Computed values

SnSSe [P-3m1], (0001)-plane biaxial strain: +0.5%
functional: PBE+D3(BJ)
remark: without LO-TO splitting
highest optical phonon frequency at Γ: 317 1/cm

ordered GaAs0.5Sb0.5 [P3m1]
functional: PBEsol
remark: without LO-TO splitting
highest optical phonon frequency at Γ: 249 1/cm

MoCr3O8 [Pm]
functional: PET-OMat-S (machine-learned potential)
remark: without LO-TO splitting
highest optical phonon frequency at Γ: 656 1/cm

B2AlSb3 [Imm2]
functional: PBE
remark: without LO-TO splitting
highest optical phonon frequency at Γ: 546 1/cm

LiSi [Fd-3m]
functional: PBEsol
remark: without LO-TO splitting
highest optical phonon frequency at Γ: 352 1/cm

ordered Cd0.5Mg0.5WO4 [P2]
functional: SevenNet-0 (machine-learned potential)
remark: without LO-TO splitting
highest optical phonon frequency at Γ: 846 1/cm

ordered WSe0.5Te1.5 [P3m1], at 4.5 GPa
functional: PBE+D3(BJ)
remark: without LO-TO splitting
highest optical phonon frequency at Γ: 283 1/cm

GaBAs2 [P-4m2]
functional: optB88-vdW
remark: without LO-TO splitting
highest optical phonon frequency at Γ: 586 1/cm

trigonal tellurium [P3_121], (0001) biaxial strain, ε_∥ = +3%, ε_⊥ = 0
functional: PBE+D3(BJ)
remark: without LO-TO splitting
highest optical phonon frequency at Γ: 126 1/cm
experiment: unstrained Te (trigonal, P3121): highest zone-centre phonon = 140 cm⁻¹ (300 K, Raman scattering)

ordered Ba0.5Sr0.5TiO3 [R3m], (0001)-plane biaxial strain: -2%
functional: PBEsol
remark: without LO-TO splitting
highest optical phonon frequency at Γ: 821 1/cm

Ba2ZrSnO6 [P4/mmm], at 3 GPa
functional: PBE
remark: without LO-TO splitting
highest optical phonon frequency at Γ: 735 1/cm

ScGa3O6 [R3]
functional: MACE-MPA-0 (machine-learned potential)
remark: without LO-TO splitting
highest optical phonon frequency at Γ: 637 1/cm

indium monoarsenide, under uniaxial strain of +2% in the [111] direction, other dimensions fixed
functional: r2SCAN
remark: without LO-TO splitting
highest optical phonon frequency at Γ: 205 1/cm
experiment: unstrained InAs (F-43m): highest zone-centre phonon = 221.8 cm⁻¹ (polycrystal, 295 K, micro-Raman)

ordered MgS0.5Se0.5 [P4/mmm], under uniaxial strain of +0.75% in the [110] direction
functional: MACE-MPA-0 (machine-learned potential)
remark: without LO-TO splitting
highest optical phonon frequency at Γ: 256 1/cm

AuBS2 [P3m1]
functional: SevenNet-0 (machine-learned potential)
remark: without LO-TO splitting
highest optical phonon frequency at Γ: 680 1/cm